Simulation summary

Q: What does r²SCAN+rVV10 give for KAuI2 in I4/mcm?
A: The net spin moment is 0.0 μB/atom.

Q: What does r²SCAN give for Na2CuO2 in #71?
A: The mean atomic volume is 13 A^3/atom.

Task: estimate the r²SCAN result for Pd5TlSb in P4/mmm.
Answer: theoretical band-gap energy 0.0 eV

Task: estimate the r²SCAN result for Be3SiO5 in #36.
Answer: shear modulus G 101 GPa and E-modulus 256 GPa

Q: What does HSE give for TiS3 in #11?
A: The theoretical E_g^dir is 1.12 eV.
As measured, it has a band gap of 1.3 eV.

Task: estimate the r²SCAN+rVV10 result for full-Heusler Ba2HgPb.
Answer: bulk elastic modulus 29 GPa

Q: What does GGA-PBE give for β-PdBi2?
A: The density is 11.39 g/cm^3, the decomposition energy (negative if stable) is 29 meV per atom, the crystal binding energy relative to isolated atoms is 3.13 eV/atom and the density of states at the Fermi energy is 0.45 per eV per atom.
Experiment gives it a density of 11.87 g/cm³ (β, X-ray density).

Q: What does r²SCAN+rVV10 give for ThTaN3 in #62?
A: The density is 11.61 g/cm^3, the decomposition energy (negative if stable) is -196 meV per atom and the crystal binding energy relative to isolated atoms is 7.60 eV/atom.

Q: What does r²SCAN+rVV10 give for Tl2SiAs2 in #72?
A: The mean atomic volume is 27 A^3/atom.

Task: estimate the r²SCAN result for B2 ZrCo.
Answer: mean atomic volume 17 A^3/atom
When it is measured, the volume is 16.09 Å³/atom (diffraction).

Q: What does r²SCAN+U give for NaFe2F6 in #5?
A: The density is 3.81 g/cm^3 and the decomposition energy (negative if stable) is 33 meV per atom.

Task: estimate the GGA-PBE result for BaLu(BO3)(CO3) in #11.
Answer: mean atomic volume 13 A^3/atom

Q: What does the RPA on formation and cohesion (on PBEsol's orbitals) give for RhSbO4 in #113?
A: The E_f (RPA) is -1.21 eV/atom and the atomisation energy per atom within the random phase approximation (RPA) is 4.16 eV/atom.

Q: What does GGA-PBE give for Zr3V5N4 in Pmm2 (no spin)?
A: The ΔH_f is -1.1 eV/atom.

Task: estimate the G0W0 with the Wannier-Mott model (from r²SCAN) result for Sr5As3H in #193 (remark: with the binding by the Wannier-Mott model).
Answer: theoretical optical band gap (G0W0-BSE) 1.64 eV

Task: estimate the HSE06+D3 result for ordered PdI0.5Br1.5 in #9.
Answer: mean atomic volume 26 A^3/atom